Computed values

Within DFT (PBEsol), orthorhombic Ru3Si2B2 (No. 65) is found to have a V/N of 10.7 Å³/atom.
Within r²SCAN+D3(BJ)-ATM, monoclinic C4H3N3 (No. 7) (+1.5% uniaxial strain along [001]) is found to have a V/N of 10.5 Å³/atom. As measured, unstrained C4H3N3 (Pc) has a volume of 10.74 Å³/atom (158 K, diffraction).
Within HSE06+D3, monoclinic C3H3BrN2O3 (No. 11) is found to have a V/N of 12.3 Å³/atom.
Within PET-OMat-S (machine-learned potential), rhombohedral LuBiC3N6 (No. 146) (+1% biaxial strain in the (0001) plane) is found to have a V/N of 16.8 Å³/atom.
Within r²SCAN+D3(BJ)-ATM, V4ZnC2As (P-6m2) is found to have a V/N of 11.7 Å³/atom.
rhombohedral BiSbSe2Te (No. 166) was studied in r²SCAN+D3(BJ), where its V/N equals 29.8 Å³/atom.
Within DFT (r2SCAN), orthorhombic yttrium(III) fluoride (No. 59) is found to have a V/N of 11.6 Å³/atom. As measured, YF3 (Pnma) has a volume of 11.95 Å³/atom (diffraction).
cubic RbHgBr3 (No. 221) was studied in DFT (r2SCAN), where its V/N equals 34.7 Å³/atom.
Within DFT (r2SCAN), Hf3Mo2C2N3 (R3m) (at 2.5 GPa) is found to have a V/N of 11.4 Å³/atom.
Within DFT (r2SCAN), tetragonal MgScSn6 (No. 123) is found to have a V/N of 24.8 Å³/atom.
Within hybrid DFT (HSE06), CoPtCu5 (R3m) is found to have a V/N of 12.7 Å³/atom.
triclinic C16H20S2 (No. 2) (at 4 GPa) was studied in r²SCAN+D3(BJ)-ATM, where its V/N equals 7.7 Å³/atom.
rhombohedral Cd3S2Se (No. 160) was studied in DFT (LDA), where its V/N equals 25.2 Å³/atom.
C13H12N2O2 (P-1) (at 2 GPa) was studied in rVV10, where its V/N equals 8.2 Å³/atom. In the lab, C13H12N2O2 (P-1) at ambient pressure shows a volume of 10.06 Å³/atom (298 K, diffraction).
Within DFT (PBEsol), tetragonal La4O3 (No. 139) (-0.5% biaxial strain in the (001) plane) is found to have a V/N of 19.0 Å³/atom.
rhombohedral Sn4WSe10 (No. 160) was studied in r²SCAN+rVV10, where its V/N equals 24.4 Å³/atom.
rhombohedral SrReF6 (No. 166) was studied in TM, where its V/N equals 13.4 Å³/atom.
4Hb-tantalum disulphide (+1.5% biaxial strain in the (0001) plane) was studied in r²SCAN+D3(BJ), where its V/N equals 19.6 Å³/atom. Experiment gives unstrained TaS2 (Fmm2) a volume of 35.06 Å³/atom (diffraction).
tetragonal Fe4N3 (No. 139) (spins alternating (100) planes) was studied in DFT (PBEsol), where its V/N equals 8.5 Å³/atom.
Within DFT (PBEsol), monoclinic Ta2MoWN2 (No. 11) is found to have a V/N of 12.2 Å³/atom.
orthorhombic YNiCu (No. 51) was studied in DFT (PBEsol), where its V/N equals 17.2 Å³/atom.
Within AM05, NaCl-type indium monophosphide (-1.5% biaxial strain in the (001) plane) is found to have a V/N of 20.3 Å³/atom. In experiments on unstrained InP (F-43m), the volume is 25.03 Å³/atom (diffraction).
Within mBEEF, NpP (Pm-3m) is found to have a V/N of 18.7 Å³/atom.
Within DFT (r2SCAN), monoclinic In3AlSb4 (No. 7) is found to have a V/N of 33.7 Å³/atom.